DFT results

monoclinic GaTe (C2/m); r²SCAN+rVV10; cell volume per atom: 30.4 Å^3/atom; vs measured: volume 29.94 Å³/atom (diffraction)
Sb4Te2S (R-3m); r²SCAN+D4; ρ: 5.97 g/cm^3; ΔE vs. competing phases: 15 meV/atom; density of states at the Fermi level: 0.01 per eV per atom
Rb2Ti2O5 (C2/m); HSE; calculated band-gap energy: 5.15 eV
NaCl-type InSb; r²SCAN+rVV10; cell volume per atom: 27.7 Å^3/atom; vs measured: InSb (F-43m): volume 34.12 Å³/atom (diffraction)
Nd2SiP(111) slab (Cmcm); the study of adsorption in HSE06+D4 (starting from r²SCAN's structures); energy change on oxygen adsorption using the HSE06 hybrid functional with Grimme's D4 dispersion: -1.75 eV; energy change on sulfur adsorption using the HSE06 hybrid functional with Grimme's D4 dispersion: -2.49 eV; E_ads(O) − E_ads(S) (HSE06+D4): 0.733 eV
ordered Sn0.25Ge0.75 (P-4m2); r²SCAN; modulus of rigidity (G): 42 GPa; Young's modulus: 103 GPa
Ni7Ge4 (Imm2); r²SCAN; net magnetization: 0.00 μ_B/atom
Mg2AgGa3(101) slab (Pmm2); r²SCAN; specific surface energy: 0.70 J/m²
Sc3TaRu4(102) slab (I4/mmm); r²SCAN; specific surface energy: 2.47 J/m²
Sc2CuSi (P21/m); r²SCAN; modulus of rigidity (G): 38 GPa; Young's modulus: 100 GPa
MgTa2O4 (Pnnm); r²SCAN; ρ: 9.63 g/cm^3; ΔE vs. competing phases: 48 meV/atom; crystal binding energy relative to isolated atoms: 6.86 eV/atom
Ba3FeN3 (P63/m), (10-11) surface; r²SCAN; specific surface energy: 0.55 J/m²